Computed values

According to PBE, BiCdS2Br (C2/m, #12) has a volume of 26.0 Å³ per atom. Experiment gives it a volume of 24.94 Å³/atom (293 K, diffraction).
According to PET-OMat-S+D3(BJ) (machine-learned potential), Be2CaAs2 (P-3m1, #164) has a volume of 17.1 Å³ per atom.